Calculated properties

[DFT (r2SCAN)] Y6As3PS2 [C2/m]: elastic stiffness constant C44 = 86.4 GPa, elastic stiffness constant C55 = 52.0 GPa, elastic stiffness constant C66 = 49.2 GPa, elastic stiffness constant C15 = 17.2 GPa, elastic stiffness constant C25 = -9.3 GPa, elastic stiffness constant C35 = -7.2 GPa
[r²SCAN+U shifted to the HSE06 gap] FeScF₅ [P2₁/c]: direct absorption edge (α = 1 μm⁻¹) = 4.73 eV, computed absorption onset energy minus bandgap = 0.39 eV, direct absorption edge (α = 10 μm⁻¹) = 7.87 eV, α_dir(589 nm) = 0.00 per μm, photovoltaic efficiency limit of a 0.5 μm film from direct optical transitions = 0.0 %
[DFT (r2SCAN)] barium triselenide [P2₁2₁2]: bandgap (r2SCAN, SOC not included) = 0.69 eV; vs expt.: BaSe3 (P-421m): band gap = 1.6 eV (powder, optical absorption edge)
[r²SCAN+U+rVV10] KMn₂VCl₈ [C2/m]: energy above hull (E_hull) = 83 meV per atom, volumetric mass density = 2.67 g/cm3